Simulation summary

Within DFT-PBEsol, HgZnSTe (P-4m2) is found to have a compression modulus of 55 GPa.

quaternary Heusler TiFeCoSn was studied in DFT-PBEsol, where its a-axis length equals 5.985 Å. Measurements on it find a = 6.069 Å (polycrystal, 295 K, powder XRD).

The (010) surface of SrBiO2Cl (P21/m) (8.4 Å film) was studied in DFT-r2SCAN, where its surface energy per unit area equals 0.53 J/m^2.

Ba3Ti2MnO9 (P-3m1) was studied in vdW-DF-C09, where its largest atomic spin magnetic moment equals 2.526 Bohr magnetons.

RhSn4 (C2/m) was studied in DFT-r2SCAN, where its a-axis length equals 8.943 Å, its cell parameter along the b axis equals 8.943 Å and its length of lattice vector c equals 5.822 Å.

Within DFT-HSE06, TlNbOF4 (C2) (remark: doubtful) is found to have an average electron effective mass of 1.76 mₑ.

Pt2AgZn2 (P4/mbm) was studied in rev-vdW-DF2, where its density of electronic states g(E) within roughly 0.2 eV on either side of the Fermi level equals 0.264 states/eV per atom.

Within DFT-r2SCAN, a neutral W-site vacancy (site 5 of 5) in W5MoN6 (P3m1) (48-atom supercell) is found to have a mean outward relaxation of the nearest neighbours around the defect of -0.023 Å and a maximum host-atom displacement Δr_max of 0.152 Å.

C at the O position in SrRu2O6 (P-31m) (with 5.56% carbon) was studied in DFT-r2SCAN, where its a-axis length equals 5.210 Å, its length of lattice vector c equals 5.310 Å, its avg. dopant–NN distance (2 neighbors) equals 1.824 Å and its atomic volume change ΔΩ/Ω0 equals 1.989 %.

Sr4Mg3Zn2 (C2/m) was studied in DFT-HSE06 (remark: doubtful: it includes the strain energy of another functional's geometry), where its E_f equals -0.08 eV atom⁻¹.

HfTi5Co4Li6 (Amm2) was studied in DFT-r2SCAN, where its density of electronic states g(E) within roughly 0.4 eV on either side of the Fermi level equals 0.701 states/eV per atom and its E_mix (ref. Hf3Co2Li3 and Ti3Co2Li3, both P-62m) equals 7.285 meV per atom.

a fcc gold(10-11) slab (thickness t = 12.1 Å) was studied in TM (remark: doubtful), where its WF equals 5.08 eV. Measurements on Au (Fm-3m) find a work function of 5.1 eV (approximate value).

Within vdW-DF2, Fe at the W position in scheelite-type barium tungstate (I41/a) (1 out of 4) is found to have a calculated energy separation between the highest filled and lowest empty states of 1.065 eV.

Within DFT-r2SCAN, a (001) film of MgAs2 (about 8 Å thick) is found to have a valence band maximum below the vacuum level of 4.62 eV.

Within PBEsol+DMFT, a neutral Y self-interstitial in YMn2Ga2C (P4/mmm) (24-atom supercell) is found to have a maximum dynamically screened moment of a d shell in the paramagnetic state of 1.332 Bohr magnetons and an instantaneous d-shell moment (maximum over sites) of 2.349 Bohr magnetons.

BaSrNiBiO6 (I-4m2) was studied in vdW-DF-C09 (remark: doubtful: it includes the strain energy of another functional's geometry), where its E_mix (ref. Ba2NiBiO6 and Sr2NiBiO6, both Fm-3m) equals 6.029 meV per atom.